At the HSE06 level, paramelaconite (Cu4O3) (uniaxial strain ∥ [100]: -0.75%) shows a magnetic moment of 0.29 μB per atom. At the rev-vdW-DF2 level, TlZnI3 (C2/m) shows a volume of 38.4 Å³ per atom. At the r2SCAN level, Pt2Ni2GeSi (P4mm) (remark: without LO-TO splitting) shows a highest zone-center phonon of 433 cm⁻¹. According to MACE-MPA-0 (machine-learned potential), Ba2SrAl2SnO9 (P-3m1) has a formation energy of -2.56 eV per atom. At the r2SCAN level, In6Al3GaP10 (Pm) shows a calculated smallest direct gap of 1.465 eV. According to HSE06, LaGaO3 (Imma) has a volume of 11.7 Å³ per atom. Measurements on LaGaO3 (Pnma) find a volume of 11.78 Å³/atom (diffraction). At the PBEsol+D3 level, C4H7I2NS2 (Cc) (under 5 GPa) shows a calculated smallest direct gap of 1.981 eV. At the HSE06 level, Pt3Se2 (R32) shows a calculated band gap of 0.00 eV. At the HSEsol level, Hf5Mn4Cu (P4/mmm) (uniaxial strain ∥ [110]: -2.4%) shows a calculated band gap of 0.00 eV. According to rMS-RPBEl, Ge5Si4C3 (Pm) has a density of states within about 0.4 eV of the Fermi level of 0.072 states/eV per atom. According to HSE06, Cs2AgSnBr5Cl (I4mm) has a bulk modulus of 23 GPa. According to PBEsol, HgCu3S3Te (P3m1) (remark: without LO-TO splitting) has a highest zone-center phonon of 369 cm⁻¹.